Formula, Space group, System, Theory, Remark, Result, experimental value
Mo2SeS3, -, "2D sheet, +1.6% biaxial strain in its plane", GFN1-xTB (tight binding), without LO-TO splitting, highest phonon wavenumber at q = 0 (without LO–TO splitting) 385 1/cm, -
Ru3TiO8, No. 71, "+1.6% biaxial strain in the (001) plane, other dimensions held", PBE+D2, -, calculated band-gap energy 0.0 eV, -
PdHfS4, No. 10, -, rVV10, -, lowest zone-centre optic mode frequency (negative when imaginary) -41.88 1/cm, -
HfSSe, R3m, +1.2% uniaxial strain along [1-100], PET-OMat-S+D3(BJ) (machine-learned potential), -, volume 23 Å^3/atom, -
AlIrCoTi, No. 47, +1% biaxial strain in the (010) plane, DFT (PBE), doubtful, E_strain 2.449 meV per atom, -
h-BN, No. 194, +0.75% biaxial strain in the (0001) plane, GW (G0W0 from PBE), -, calculated Eg (direct) 4.822 eV, "BN (hexagonal (h-BN), P63/mmc): smallest direct gap 6.45 eV (film, doped, 300 K, photocurrent excitation spectroscopy)"
SnCSi2O8, No. 156, at 1.5 GPa, DFT (PBEsol), -, ΔV/V0 -1.053 %, -
rutile TiO2, -, -, PET-OMAD-S (machine-learned potential), -, Voigt–Reuss–Hill shear modulus 86.61 GPa; modulus of elasticity (Hill average) 229.4 GPa; elastic tensor component C11 241.0 GPa; elastic tensor component C12 208.7 GPa; elastic tensor component C13 157.8 GPa; elastic tensor component C33 472.8 GPa, "shear modulus 112.4 GPa (rutile, 298 K, isotropic average), Young's modulus 290 GPa (rutile), C11 267.4 GPa (rutile, single crystal), C12 176 GPa (rutile, single crystal, 293 K), C13 148 GPa (rutile), C33 469.9 GPa (rutile, single crystal)"
Al2Zn3S6, No. 146, -, DFT (PBEsol), -, volume 20 Å^3/atom, -
TlS2VO8, No. 2, -, PBE+U, -, max. atomic spin moment ms 1.900 μB, -
8H-ZnS, P63mc, -2% biaxial strain in the (0001) plane, DFT-LDA, -, hole eff. mass (directional harmonic avg.) 0.424 mₑ; E_strain 8.093 meV per atom; mean in-plane normal stress in the tension-positive convention -3.503 GPa, unstrained ZnS (phase not stated): hole mass 0.59 m_e
MgGeTi2O6, R3, -3% biaxial strain in the (11-20) plane, DFT (PBEsol), -, volume 11 Å^3/atom, -
PtSnSe4, No. 164, -, r2SCAN+rVV10, -, DOS near EF (about ±0.2 eV) 0.115 states/eV per atom, -
In2NP, No. 156, -, DFT-LDA, -, lowest zone-centre optic mode frequency (negative when imaginary) 57.53 1/cm, -
NbWS2Se2, -, "sheet, +0.75% biaxial strain in its plane", r2SCAN+rVV10, -, DOS near EF (about ±0.2 eV) 0.451 states/eV per atom, -
delafossite AlAgO2, No. 166, -, PBE+D3, -, volume 11 Å^3/atom, AlAgO2 (P63/mmc): volume 11.09 Å³/atom (diffraction)